Simulation summary

Within DFT (PBEsol), ordered Al0.25In0.75As0.25Sb0.75 [R3m, No. 160] is found to have a density of 5.354 g/cm³, a mean distance to the nearest neighbour of 2.637 Å, a lattice constant a of 8.941 Å, a lattice constant c of 10.91 Å, a mean distance from In to its 4 nearest neighbours of 2.770 Å and a mean distance from Al to its 4 nearest neighbours of 2.637 Å.
Within revTPSS, Br substituting for Te (3-fold site) in a sheet of Bi2Te3 (16.7% Br) (remark: doubtful) is found to have a work function of 4.16 eV.
a (111)-oriented LaB6 surface [Pm-3m, No. 221] (9.5 Å thick) was studied in RPBE+D3, where its density of states within about 0.2 eV of the Fermi level equals 0.085 states/eV per atom.
Li2HfMoO6 [R3, No. 146] was studied in HSE06@PBE, where its calculated widest gap near the Fermi level equals 4.320 eV and its calculated gap between filled and empty levels equals 4.320 eV.
Within DFT (r2SCAN), SnPb3Ge4 [I-42m, No. 121] is found to have a formation energy of 0.18 eV per atom.
A substitutional Sn impurity at the P site (site 2 of 5) in ordered Ga0.5Al0.5P0.625As0.375 [Cm, No. 8] (on 1 of 10 sublattice sites) was studied in DFT (PBEsol) (remark: doubtful: the moment doesn't fit the electron count, so bands are partly filled on this k-mesh), where its calculated widest gap near the Fermi level equals 0.400 eV and its calculated gap between filled and empty levels equals 0.000 eV.
Within vdW-DF2, a substitutional Zn impurity at the In site in ordered In0.25Al0.75As0.25Sb0.75 [R3m, No. 160] (on 1 of 4 sublattice sites) (remark: doubtful: it includes the strain energy of another functional's geometry) is found to have a substitution energy of -0.08 eV.
MgLa2TiO6 [P21/c, No. 14] was studied in DFT (PBE) (remark: doubtful: it includes the strain energy of another functional's geometry), where its formation energy equals -3.18 eV per atom.
ordered Sn0.25Ge0.75Se [Pm-3m, No. 221] was studied in DFT (PBEsol), where its volume equals 22.9 Å³ per atom.
RbGeBrI2 [Cm, No. 8] was studied in HSE06@PBE, where its calculated band gap equals 0.74 eV.
Within PBE+SOC, a sheet of TaW2S6 is found to have a density of states within about 0.4 eV of the Fermi level of 0.338 states/eV per atom.
Within HSE06@PBE, a neutral Se monovacancy (site 3 of 4) in ordered W0.75Mo0.25Se2 [P-6m2, No. 187] (36-atom supercell) is found to have a calculated widest gap near the Fermi level of 1.223 eV and a calculated gap between filled and empty levels of 1.223 eV.
Within revPBE, a (010)-oriented Mn3S2Se surface [Immm, No. 71] (9.8 Å thick) is found to have a density of states within about 0.2 eV of the Fermi level of 0.641 states/eV per atom, a spin polarisation near the Fermi level of -18.42 % and a largest spin moment on one atom of 3.850 μB.
A neutral La monovacancy in LaRh3B2 [P6/mmm, No. 191] (36-atom supercell) was studied in DFT (r2SCAN), where its mean outward shift of the defect site's first shell of neighbours equals -0.038 Å and its largest shift of a host atom equals 0.505 Å.
Within rev-vdW-DF2, ordered PbTe0.25Se0.75 [Pm-3m, No. 221] is found to have a shear modulus (Hill average) of 26.73 GPa, a Young's modulus (Hill average) of 67.48 GPa, an energy of mixing from PbSe and PbTe in the Fm-3m structure of 25.99 meV/atom, a Poisson's ratio (Hill average) of 0.263, a longitudinal speed of sound in a polycrystal of 3.212 km/s and a transverse speed of sound in a polycrystal of 1.823 km/s.
In experiments on undoped La2O3 (P-3m1), the band gap is 6.0 eV (approximate). Within DFT (PBEsol), a neutral O monovacancy in La2O3 [P6/mmm, No. 191] (biaxially strained by +2% in the (0001) plane, cell of 30 atoms) (remark: doubtful: the moment doesn't fit the electron count, so bands are partly filled on this k-mesh) is found to have a calculated widest gap near the Fermi level of 1.486 eV and a calculated gap between filled and empty levels of 0.000 eV.
As measured, Rb2TiCl6 (Fm-3m) has a volume of 27.13 Å³/atom (diffraction). vacancy-ordered double perovskite Rb2TiCl6 was studied in WC, where its volume equals 27.3 Å³ per atom.
A 2D slab of ordered Hf0.75Zr0.25Se2 [P-3m1, No. 164] (N = 2 layers) was studied in HSE06@PBE, where its ionization potential equals 5.89 eV.
PdCdO3 [Cc, No. 9] was studied in DFT (PBEsol), where its lowest optical phonon at the zone centre (negative if imaginary) equals 49.04 cm⁻¹.
When SiO2 (P42/mnm) is measured, the optical gap is 8.75 eV (single crystal, 290 K, optical absorption threshold). Within RPBE, SiO2 [Pna21] is found to have a calculated smallest direct gap of 5.913 eV.
Within DFT (PBEsol), a (110)-oriented bcc Ta surface (13.9 Å thick) is found to have a density of states within about 0.2 eV of the Fermi level of 1.278 states/eV per atom.
Experimentally, SiC (F-43m) has a formation enthalpy of -73.1 kJ/mol (give or take 0.033, at 298 K). Within DFT (LDA), β-SiC (remark: doubtful: it includes the strain energy of another functional's geometry) is found to have a formation energy of -0.25 eV per atom.
A substitutional S impurity at the As site in ordered In0.5Al0.5P0.5As0.5 [Pmm2, No. 25] (25% S doping) was studied in DFT (PBE), where its calculated widest gap near the Fermi level equals 0.307 eV and its calculated gap between filled and empty levels equals 0.000 eV.
HfPtGe2 [Pmn21, No. 31] was studied in PET-OMAD-S (machine-learned potential), where its formation energy equals -0.54 eV per atom.
Within DFT (PBE), ordered Sr0.5Ca0.5Cd2Sb2 [C2/m, No. 12] is found to have a formation energy of -0.49 eV per atom.
Within DFT (PBE), Li2GaAlO4 [C2221] (remark: doubtful: it includes the strain energy of another functional's geometry) is found to have a formation energy of -2.29 eV per atom.
The (11-20) surface of InGaTe2 [R-3m] (6.3 Å film) was studied in MS2, where its work function equals 4.39 eV.
A neutral As monovacancy in ordered InAs0.25P0.75 [P-43m, No. 215] (32-atom supercell) was studied in DFT (PBE), where its calculated widest gap near the Fermi level equals 0.708 eV and its calculated gap between filled and empty levels equals 0.000 eV.
Neutral C at an interstitial site in AlB2-type TiB2 [P6/mmm, No. 191] (24-atom supercell) was studied in DFT (PBEsol), where its density of states within about 0.4 eV of the Fermi level equals 0.189 states/eV per atom.
Within r2SCAN+D3(BJ), W2As2IBr [Pm] is found to have a density of 8.997 g/cm³, a mean distance to the nearest neighbour of 2.599 Å, a lattice constant a of 6.226 Å, a lattice constant b of 3.364 Å, a lattice constant c of 12.77 Å and a β of the conventional cell of 91.63 °.
Within PET-OMat-S (machine-learned potential), a substitutional I impurity at the Se site (next to 3 Sn) in ordered Sn0.5Ge0.5Se [Pmn21, No. 31] (on 1 of 16 sublattice sites) (remark: doubtful: it includes the strain energy of another functional's geometry) is found to have a substitution energy of 0.41 eV.
Measurements on YScO3 (phase not stated) find a band gap of 5.8 eV (film, co-sputtered on Ge). The (010) surface of YScO3 [P21/m] (7.5 Å film) was studied in hybrid DFT (HSE06), where its calculated band gap equals 4.49 eV.